Computed values

1. HfZrSnSe₂S₄, free-standing 2D crystal: optB88-vdW (remark: doubtful) ionisation energy 6.28 eV
2. zincblende cadmium(II) telluride (space group F4̄3m): DFT (PBE) volume 36.2 Å³ per atom; vs experiment: volume 34.01 Å³/atom (diffraction)
3. Mo₂Ni₃P (space group P6₃/mmc), (101̄0) surface plane, 8.1 Å thin film: DFT (PBEsol) electronic DOS in a window of about ±0.2 eV centered on the Fermi energy 1.066 states/eV per atom
4. ZrTi₂N₃ (space group P3̄m1), Hf at the Zr position (Hf_Zr), sublattice concentration 1/4: r2SCAN meta-GGA electronic DOS in a window of about ±0.4 eV centered on the Fermi energy 0.371 states/eV per atom
5. NaCl-type lanthanum monoantimonide, (001) surface plane, 9.7 Å thin film: DFT (PBEsol) γ_surf 0.58 J/m²
6. aluminium antimonide (space group I4̄m2), (100) surface plane, 5.4 Å thin film: rev-vdW-DF2 electronic DOS in a window of about ±0.2 eV centered on the Fermi energy 0.321 states/eV per atom
7. epsilon-indium(II) selenide, free-standing 2D crystal, N = 3 layers: PBE+D3(BJ) ⟨d_NN⟩ 2.662 Å, thickness d from the bottommost to the topmost atom 21.98 Å, average interlayer spacing 8.302 Å
8. FePd3Cu3Al (space group P-4m2): MS2 electronic DOS in a window of about ±0.4 eV centered on the Fermi energy 0.475 states/eV per atom, spin polarization ratio near the Fermi energy -46.64 %, max. atomic spin moment m_s 3.239 μ_B